DFT results

Formula	Symmetry	System	Functional	Remark	Result	lab value
cubic Sc2Hg3Sb4	P-43m	-	DFT (r2SCAN)	-	me* 0.41 mₑ	-
tetragonal CoAg2Cu2	I4/mmm	+2% biaxial strain in the (001) plane	mTASK	-	net magnetization 0.4 μ_B/atom	-
orthorhombic Al5Sc3	Cmmm	on the lattice of Mg5Sc3	DFT (r2SCAN)	-	DOS within ~0.2 eV of EF 0.617 states/eV per atom	-
scheelite-type barium molybdate	I41/a	-	DFT (r2SCAN)	-	cell volume per atom 17 Å³ per atom	volume = 16.67 Å³/atom (298 K, diffraction)
orthorhombic Ba2AuN	Cmcm	+2% biaxial strain in the (001) plane	vdW-DF3-opt2	-	cell volume per atom 28 Å³ per atom	-
HfTa	Pm-3m	-1.5% biaxial strain in the (001) plane	HSEsol	doubtful	energy difference ΔE with respect to the unstrained lattice -3.784 meV atom⁻¹	-
monoclinic NaHSe (sodium hydrogen selenide)	P21/m	-	hybrid DFT (HSE06)	-	me* 0.28 mₑ	-
orthorhombic Ca3ScNSb2	Immm	-	BEEF-vdW	-	cell volume per atom 25 Å³ per atom	-
Sr2AgAuBi2	P-4m2	+1% uniaxial strain along [100]	DFT (LDA)	-	computed bandgap energy 0.0 eV	-
tetragonal Mn3Fe3Pt2Ni2	P4mm	-	TM	-	DOS within ~0.2 eV of EF 0.644 states/eV per atom; spin polarisation near the Fermi level -4.68 %; highest spin magnetic moment among all atomic sites 3.595 μB	-
hexagonal Sn6CuTeSe	P-6	-	rMS-RPBEl	-	DOS within ~0.2 eV of EF 0.469 states/eV per atom	-
cubic Pb2YSbO6	Fm-3m	-	DD-RSH-CAM	-	computed bandgap energy 4.4 eV	-